Simulation summary

MgO8W2Zn (space group P2)
functional: DFT (PBE)
theoretical E_gap: 3.13 eV

GaIn2Se4, 2D sheet, +1.5% in-plane biaxial strain
functional: PBE+D3(BJ)
electronic density of states near the Fermi level (within about 0.2 eV): 0.411 states/eV per atom

YSc2In2N5 (space group Cm), +1% biaxial strain in the (001) plane
functional: DFT (PBEsol)
atomic volume: 12.5 Å³ per atom

ZrTiO4 (space group Cmmm)
functional: hybrid DFT (HSE06)
theoretical direct gap Eg,dir: 3.778 eV
measured: ZrTiO4 (alloy, Pbcn): band gap 3.65 eV (diffuse reflectance at room temperature)